| Crystal | Space group | Case | experimental value | Functional | Remark | Result |
|---|---|---|---|---|---|---|
| Ti2Co4Al3 | P-3m1 | - | - | HSE | - | total magnetic moment per atom 0.56 μ_B/atom |
| Ba3In4O9 | R32 | - | - | DD-RSH-CAM | - | calculated smallest direct gap 3.912 eV |
| Pd3Cu2In2 | R-3m | +1% biaxial strain in (0001), no Poisson relaxation | - | HSEsol | - | average DOS within approximately ±0.2 eV of the Fermi level 0.284 states/eV per atom; E_strain 3.078 meV per atom; mean in-plane stress σ_∥ (positive = tensile) 3.080 GPa |
| SnHfWS6 | P3m1 | - | - | r2SCAN+rVV10 | - | mean atomic volume 21.0 Å³/atom |
| HfGeSeTe3 | Cmc21 | at 4 GPa | - | r2SCAN+D3(BJ) | - | mean atomic volume 25.7 Å³/atom |
| V3Se2Te4 | P3m1 | - | - | rev-vdW-DF2 | - | average DOS within approximately ±0.2 eV of the Fermi level 0.612 states/eV per atom; spin polarization near the Fermi level -14.47 %; largest atomic spin magnetic moment 0.876 Bohr magnetons |
| CsInI3 | R-3 | biaxially strained by +1.5% in the (0001) plane | - | CHGNet 0.3.0 (machine-learned potential) | - | mean atomic volume 51.4 Å³/atom |
| CBr3F | Pnma | under 6 GPa pressure | - | r2SCAN+D3(BJ) | doubtful | hole effective mass m_h* harmonically averaged over directions 1.555 m_e |
| Pd9AlSn2 | P4/mmm | - | - | N12 | - | mean atomic volume 15.4 Å³/atom |
| Bi2Te3 | Fmm2 | - | Bi2Te3 (tellurobismuthite, R-3m): band gap 0.15 eV | r2SCAN+D3(BJ) | - | calculated E_g 0.66 eV |
| BaMgCu | P4/nmm | biaxially strained by -1% in the (001) plane | - | GGA-PBEsol | - | average DOS within approximately ±0.2 eV of the Fermi level 0.729 states/eV per atom; mean in-plane stress σ_∥ (positive = tensile) -0.242 GPa |
| Ge5Si10C | P3m1 | biaxially strained by -1% in the (0001) plane | - | HSE | - | average DOS within approximately ±0.4 eV of the Fermi level 0.026 states/eV per atom |
| Ag | Im-3m | uniaxial strain ε = +1.2% along [001] | - | MACE-MPA-0 (machine-learned potential) | - | E_strain -0.065 meV per atom; uniaxial normal stress (compression negative) -0.105 GPa |
| SrHgF4 | Cmcm | - | - | HSE | - | calculated E_g 3.42 eV |
| tetragonal SrSnO3 | - | - | - | r2SCAN+D3(BJ) | - | effective mass of electrons 0.30 m_e |
| ordered AlP0.2As0.6Sb0.2 | C2 | C2 chemical order, 50% hetero-pairs | - | GGA-PBEsol | - | K_0 70 GPa |
| Ni2AgCu2In | P-6m2 | - | - | SevenNet-l3i5 (machine-learned potential) | without LO-TO splitting | highest optical phonon frequency at Γ 223 cm⁻¹ |
| MnCo7 | Fm-3m | - | - | LDA | - | average DOS within approximately ±0.2 eV of the Fermi level 1.671 states/eV per atom; spin polarization near the Fermi level -5.19 %; largest atomic spin magnetic moment 1.565 Bohr magnetons |
| BaZrPbO5 | C2/c | biaxially strained by +0.5% in the (100) plane | - | GGA-PBEsol | - | hole effective mass m_h* harmonically averaged over directions 0.680 m_e; E_strain 0.338 meV per atom; mean in-plane stress σ_∥ (positive = tensile) 0.960 GPa |
| Kr | P6_3/mmc | - | Kr (solid, Fm-3m): exciton binding energy 1.5 eV (Frenkel exciton, gap minus lowest exciton energy), refractive index 1.367 (at 589 nm, 67 K) | G0W0+BSE | - | ground-state direct-exciton binding energy 2.085 eV; E_opt (first bright exciton) 9.593 eV; refractive index n at 589 nm with electron-hole interaction 1.363 |
| Y2Si2O7 | Fd-3m | uniaxial strain ε = +0.5% along [110] | - | SCAN | doubtful | hole effective mass m_h* harmonically averaged over directions 1.494 m_e |
| rock-salt YSe | Fm-3m | uniaxial strain ε = +0.8% along [001] | unstrained YSe (Fm-3m): volume 23.76 Å³/atom (diffraction) | r²SCAN | - | mean atomic volume 24.0 Å³/atom |
| BaMn2O8 | P-3m1 | - | - | PET-OMat-S+D3(BJ) (machine-learned potential) | - | lowest ω_opt(Γ) (< 0 if imaginary) 14.56 cm⁻¹ |
| Hf2PtSe6 | R-3 | - | - | r2SCAN+D3(BJ) | - | K_0 33 GPa |